Computed values

Formula, Symmetry, System, Method, Remark, Cell volume per atom [Å3/atom], lab value
ScTiNi2, P4/mmm, -, PET-OMat-S (machine-learned potential), -, 14.8, -
CaPtO3, #186, -, HSE06, -, 14.5, CaPtO3 (Cmcm): volume = 11.40 Å³/atom (diffraction)
Be2Hf, #191, +0.75% uniaxial strain along [11-20], MS0, -, 12.9, -
Ag3Ge, #194, -, r2SCAN, -, 17.4, -
LaSO, #64, -, r2SCAN, -, 19.5, volume = 19.43 Å³/atom (diffraction)
MgLaNO, #29, -, r2SCAN, -, 15.7, -
Ag3PSe4, P-43m, -, PBEsol, -, 24.3, -
ZnSnCl6, R-3, -, PET-MAD-S 1.6 (machine-learned potential), -, 22.9, -
LaMnNP, #129, +3% biaxial strain in the (001) plane, r2SCAN, doubtful, 15.7, -
Sc2NiAl3, #166, -, PBEsol, -, 16.4, -
bcc vanadium metal, -, -, r2SCAN, -, 13.3, "volume = 13.85 Å³/atom (300 K, diffraction)"
Hf4TiAl3, #69, +4.5% biaxial strain in the (001) plane, PBEsol, -, 19.5, -